DFT results

SevenNet-0 (machine-learned potential) run on Cu6Ir3Pt (space group P-6m2), pressure: 4 GPa finished: atomic volume = 13.2 A^3/atom
PBE run on GeSi5N8 (space group I-4), +3% biaxial strain in the (001) plane finished: atomic volume = 10.3 A^3/atom
PBE run on CaS2Sn (space group R-3m) finished: atomic volume = 24.5 A^3/atom
LDA run on rock-salt hafnium(III) nitride (space group Fm-3m) finished: atomic volume = 11.1 A^3/atom [lab value: volume 11.53 Å³/atom (diffraction)]
PBEsol run on 4H-carborundum (space group P63mc), -1.6% uniaxial deformation along [0001] finished: atomic volume = 10.2 A^3/atom [lab value: unstrained SiC (R3m): volume 10.33 Å³/atom (diffraction)]
PBE run on Cd3S2Te (space group P3m1) finished: atomic volume = 29.2 A^3/atom
PBE run on ordered Ga0.5In0.5N (space group R-3m) finished: atomic volume = 11.6 A^3/atom
SevenNet-0 (machine-learned potential) run on aluminium nitride finished: atomic volume = 10.6 A^3/atom [lab value: volume 10.43 Å³/atom (diffraction)]
PET-OMAD-S (machine-learned potential) run on GeHf (space group F-43m) finished: atomic volume = 27.2 A^3/atom
EAM (force field) run on AlCu (space group Pm-3m) finished: atomic volume = 14.0 A^3/atom [lab value: AlCu (C2/m): volume 14.03 Å³/atom (diffraction)]
rev-vdW-DF2 run on InGaO2 (space group Pna21) finished: atomic volume = 16.1 A^3/atom
rVV10 run on ClF4NSn4 (space group Cm) finished: atomic volume = 22.0 A^3/atom
PBE run on ScSn6Ti6 (space group P6/mmm) finished: atomic volume = 20.8 A^3/atom
rigid-ion Morse (force field) run on Ba2O6TiZr (space group P4/mmm), +2% uniaxial deformation along [001] finished: atomic volume = 13.9 A^3/atom
PBEsol run on L11 CoPt, spin-paired calculation finished: atomic volume = 12.7 A^3/atom [lab value: CoPt (P4/mmm): volume 13.34 Å³/atom (diffraction)]
PBE run on Ga2AsBi (space group R3m) finished: atomic volume = 28.5 A^3/atom
PET-OMat-S (machine-learned potential) run on Co4NiSi10 (space group R-3m), (10-10) biaxial strain, ε = -1.5% finished: atomic volume = 12.7 A^3/atom
PET-OMat-S (machine-learned potential) run on AuIn3Ni2 (space group Cmmm) finished: atomic volume = 19.3 A^3/atom
PBE+D3(BJ) run on W2Mo2SSe7 (space group Cm), -1.5% biaxial strain in the (100) plane finished: atomic volume = 19.0 A^3/atom
PBE+D3(BJ) run on AsCs3I9Sb (space group P3m1) finished: atomic volume = 43.4 A^3/atom
PBE run on tantalum(V) oxide (space group I4/mmm) finished: atomic volume = 19.3 A^3/atom [lab value: Ta2O5 (Pmmm): volume 12.73 Å³/atom (diffraction)]
PBEsol run on NSeTa (space group P21/c), -0.8% uniaxial deformation along [010] finished: atomic volume = 14.3 A^3/atom
PBE+D4 run on hcp caesium finished: atomic volume = 118.6 A^3/atom [lab value: Cs (Im-3m): volume 110.45 Å³/atom (5 K, diffraction)]
PBE+D3(BJ) run on Pt4SSe4Te3 (space group Cm), (001) biaxial strain, ε = +1.2% finished: atomic volume = 21.7 A^3/atom